DFT results

IrSn2 (space group Fm-3m, cubic), at p = 1 GPa by GGA-PBE -> volume 22.3 Å³ per atom [experiment: IrSn2 (Fm-3m) at ambient pressure: volume 21.22 Å³/atom (diffraction)]
HfZrTi2O8 (space group I-4, tetragonal) by GGA-PBE -> calculated smallest direct gap 3.297 eV